DFT results

face-centered cubic Ni
functional: DFT (PBE)
average volume per atom: 10.9 Å3/atom
experiment: volume = 10.94 Å³/atom (293 K, diffraction)

Si2GeSn [P-4m2], uniaxially strained by +1.6% along [110], zero transverse strain
functional: DFT (PBE)
E_strain: 1.912 meV/atom
σ (uniaxial, tension positive): 1.639 GPa

SiGe [I-4m2]
functional: DFT (PBE)
density of states within about 0.2 eV of the Fermi energy: 0.373 states/eV per atom
average v_F: 13.09 10⁵ m/s

CoNi3 [Cmmm], biaxial ε_∥ = +1%, (001) plane
functional: DFT (PBEsol)
density of states within about 0.2 eV of the Fermi energy: 1.358 states/eV per atom
average v_F: 2.522 10⁵ m/s
DOS spin polarization near E_F: -77.44 %
highest spin magnetic moment among all atomic sites: 1.769 μB
E_strain: 2.673 meV/atom
half-trace of the in-plane stress tensor (compression negative): 4.590 GPa
experiment: unstrained CoNi3 (Fm-3m): ordered moment = 1.9 μB (for Co, neutron diffraction)

HfZr2SnO8 [P-4m2]
functional: DFT (PBEsol)
calculated minimum direct band gap: 2.532 eV

Cs2LiGaI6 [P4/mmm]
functional: DFT (PBEsol)
calculated density: 4.777 g/cm³
mean nearest-neighbour distance: 3.032 angstrom
unit cell dimension a: 5.750 angstrom
c-axis length: 11.61 angstrom
average distance from the I site to its first coordination shell: 2.836 angstrom

In3GaP4 [Amm2], biaxial ε_∥ = +1.5%, (001) plane
functional: PET-MAD-S 1.6 (machine-learned potential)
E_strain: 3.026 meV/atom
half-trace of the in-plane stress tensor (compression negative): 1.315 GPa

In3GaAl2N6 [Cm]
functional: HSE06@PBE
calculated band gap: 1.83 eV

W3VSe2Te6 [Pm]
functional: rev-vdW-DF2
E_form: -0.25 eV/atom

TaNbO5 [Cmcm]
functional: rSCAN
calculated minimum direct band gap: 1.731 eV

K2Hg2BiSb [P-6m2]
functional: MACE-MPA-0+D3(BJ) (machine-learned potential)
remark: doubtful: it relaxed to a cell whose proportions differ from the given one's by over 8%
c44: 13.48 GPa

HfVO4 [P-42_1m], biaxial ε_∥ = +2%, (001) plane
functional: r2SCAN meta-GGA
density of states within about 0.4 eV of the Fermi energy: 0.357 states/eV per atom
DOS spin polarization near E_F: 99.99 %
highest spin magnetic moment among all atomic sites: 1.087 μB

AsSbSeTe2, sheet
functional: PW91
remark: doubtful
valence band maximum below the vacuum level: 4.79 eV

LuYO2F2 [R3m], at the lattice parameters of SmYO2F2
functional: r2SCAN meta-GGA
calculated minimum direct band gap: 5.543 eV

La2Fe3AuSi4 [P-4m2]
functional: r2SCAN meta-GGA
remark: not the ground state; doubtful
average volume per atom: 17.8 Å3/atom

Ta2CuAl [Pmmm]
functional: PW91
calculated band gap: 0.00 eV

AuBiH4 [Cmmm], pressure: 3 GPa
functional: optB88-vdW
density of states within about 0.2 eV of the Fermi energy: 0.232 states/eV per atom

Sn5CdO6 [Pm]
functional: PBE+D3(BJ)
density of states within about 0.4 eV of the Fermi energy: 0.101 states/eV per atom

Ga2Al2GeO8 [Cm], biaxial ε_∥ = -0.8%, (001) plane
functional: DFT (PBE)
unit cell dimension a: 12.06 angstrom
lattice parameter b: 2.971 angstrom
c-axis length: 9.409 angstrom
calculated density: 4.717 g/cm³
mean nearest-neighbour distance: 1.841 angstrom
shortest Al–neighbor distance in the first coordination shell: 1.764 angstrom

W2Se3Te [Pmc21]
functional: optB88-vdW
hole effective mass (harmonic mean over directions): 0.902 mₑ

Fe5Cu4Pt [P4/mmm]
functional: optB88-vdW
remark: doubtful: it includes the strain energy of another functional's geometry
E_form: 0.12 eV/atom

HgZnS2 [Cm], -0.8% biaxial strain in the (001) plane
functional: DFT (PBE)
average volume per atom: 23.2 Å3/atom

TiPtIr2Si4 [Pm]
functional: LDA (VWN)
density of states within about 0.2 eV of the Fermi energy: 0.432 states/eV per atom

GeGa2Te4 [R3m]
functional: rVV10
density of states within about 0.2 eV of the Fermi energy: 0.308 states/eV per atom